rhombohedral aluminium carbide (R-3m); revPBE; V/N: 11.8 Å³ per atom [experiment: volume 11.42 Å³/atom (diffraction)]
InAl2Ga3N3P3 (P31m), (11-20) biaxial strain, ε = -1.5%; DFT (PBEsol); V/N: 15.5 Å³ per atom
Mn2SSe (P-6m2), -2% uniaxial strain along [1-100]; DFT (PBE); avg. Fermi velocity vF: 2.882 10⁵ m/s; largest atomic spin magnetic moment: 3.471 μB
rock-salt ZrN (Fm-3m); MACE-MPA-0 (machine-learned potential); compression modulus: 250 GPa [experiment: bulk modulus 248 GPa]
ferroelectric CDP, (001) biaxial strain, ε = -1.6%; r2SCAN meta-GGA; static relative permittivity: 5.7 [experiment: unstrained CsH2PO4 (P21/m): static permittivity 6.15 (285 K, at 9.5 GHz)]
WSSe, two-dimensional (2D) nanosheet; DFT-LDA; calculated smallest direct gap: 1.890 eV
CuPb2TeO6 (I4/m); DFT-LDA; largest atomic spin magnetic moment: 0.552 μB
GaSc2YN4 (I4/mmm); DFT (PBEsol); c13: 135.4 GPa; c33: 385.2 GPa; c44: 128.2 GPa; polycrystalline Poisson's ratio ν (Hill average): 0.240; polycrystalline longitudinal sound velocity: 8.130 km/s; polycrystalline transverse sound velocity: 4.752 km/s
platinum silicide (PtSi) (P2_13); DFT (PBEsol); V/N: 14.8 Å³ per atom [experiment: PtSi (Pnma): volume 14.79 Å³/atom (diffraction)]
PZT 50/50 (Pb2ZrTiO6) (Pmm2); HSE06 hybrid DFT; calculated band gap Eg: 3.57 eV
δ-tungsten mononitride (P-6m2); DFT (PBEsol); lattice parameter a: 2.839 Å; lattice constant c: 2.881 Å; theoretical density: 16.33 g/cm3; mean nearest-neighbour (NN) spacing: 2.182 Å; shortest interatomic distance involving W: 2.182 Å [experiment: a = 2.893, c = 2.826 Å (delta, hexagonal), density 15940 kg/m³ (hexagonal)]
lead iron tantalate (Pb2FeTaO6) (Fm-3m), in the ferromagnetic phase; HSE06 hybrid DFT; largest atomic spin magnetic moment: 4.081 μB [experiment: Pb2FeTaO6 (alloy, R3m): ordered moment 3.08 μB (for Fe, 10 K, neutron powder diffraction)]
CoCu (P-6m2); DFT-LDA; electronic density of states near the Fermi level (within about 0.2 eV): 1.186 states/eV per atom; avg. Fermi velocity vF: 2.818 10⁵ m/s; spin polarization around the Fermi energy: -67.14 %; largest atomic spin magnetic moment: 1.488 μB
Mg2CdZnSe4 (Pm), -2% uniaxial strain along [100]; PET-MAD-S 1.6 (machine-learned potential); V/N: 25.8 Å³ per atom
marcasite-type iron diphosphide; GW (G0W0@PBE); calculated smallest direct gap: 0.914 eV
Sn2TiZrS8 (P2/m); PBE+D3(BJ); ΔEf: -0.95 eV per atom